First-principles data

According to LAK, CuN3 [I41/a] has a formation energy of 0.52 eV per atom. In the lab, it shows a formation enthalpy of 281.3 kJ/mol (thermochemical measurement).